Computed values

MS2 gives orthorhombic In2Te3 [Imm2, no. 44] a volume of 36.3 Å³ per atom. Experiment gives In2Te3 (F-43m) a volume of 35.18 Å³/atom (diffraction).
r2SCAN+D4 gives red bronze KMo3O9 [C2/m] a volume of 13.4 Å³ per atom. As measured, it has a volume of 13.59 Å³/atom (diffraction).
r2SCAN, at 300 K with vibrations gives orthorhombic PRe2 [Pnma, no. 62] a volume of 13.7 Å³ per atom. In experiments on it, the volume is 13.62 Å³/atom (diffraction).
rev-vdW-DF2 gives AgSbO3 [Fd-3m] a volume of 13.9 Å³ per atom. As measured, it has a volume of 13.44 Å³/atom (298 K, diffraction).